RbY(TeO$_3$)$_2$ in Pnma, based on the r2SCAN crystal structure; an optimally tuned hybrid with spin-orbit coupling; computed least direct gap: 5.30 eV
skutterudite IrSb$_3$; PBEsol; computed least direct gap: 0.17 eV
NiPS$_3$ in C2/m, at the r2SCAN+rVV10 geometry; PBEsol-1/2; computed least direct gap: 1.15 eV [expt.: band gap = 1.6 eV (monoclinic, approximate)]
NiWO$_4$ in P2/c, geometry: r2SCAN+U; B3LYP; computed least direct gap: 4.19 eV [expt.: NiWO4 (P2/c): smallest direct gap = 3.0 eV (nanostructure, UV-Vis-NIR absorbance)]